Calculated properties

δ-hafnium nitride
functional: PET-OMATPES (a learned potential that was trained on r2SCAN), at its own relaxed structure and not DFT's
volume per atom: 11.5 A^3/atom
experimental value: volume 11.53 Å³/atom (diffraction)

cesium silver bismuth chloride double perovskite (No. 225)
functional: B3LYP
bulk modulus B0: 21 GPa

Gd₅Si₃ (gadolinium silicide) (No. 193)
functional: r2SCAN+rVV10
volume per atom: 25.2 A^3/atom
experimental value: volume 25.19 Å³/atom (diffraction)

rock-salt KBr (Fm-3m)
functional: optB88-vdW
computed E_gap: 4.36 eV
experimental value: band gap 7.6 eV

EuCdGeSe₄ (No. 40)
functional: rVV10
volume per atom: 27.9 A^3/atom

Cu₂MgSiS₄ (No. 31)
functional: revPBE
enthalpy of formation: -0.66 eV atom⁻¹

tetraberyllium boride (No. 129)
functional: LDA
lattice parameter along the a axis: 3.302 Å
cell length c: 6.893 Å
experimental value: a = 3.38, c = 7.06 Å (295 K)

tetragonal BTO (No. 99), on the r2SCAN structure
functional: GLLB-SC
computed E_gap: 3.82 eV
experimental value: band gap 3.1 eV (single crystal)

rhombohedral nickel(II) sulfide
functional: BEEF-vdW
total magnetic moment per atom: 0.00 μ_B/atom

intermetallic CaMg₂Bi₂ (No. 164)
functional: r2SCAN0
computed minimum direct band gap: 2.05 eV

chromium arsenide (No. 62)
functional: B3LYP
remark: in its own antiferromagnetic order
total magnetic moment per atom: 0.00 μ_B/atom
experimental value: CrAs (zincblende, F-43m): saturation moment per atom 1.5 μB (film, 300 K, epitaxial on GaAs(001), field in plane, SQUID magnetometry)

tetragonal thallium monoselenide
functional: vdW-DF3-opt2
lattice parameter along the a axis: 8.024 Å
cell length c: 7.058 Å
experimental value: a = 8.04, c = 7.01 Å (TlSe type)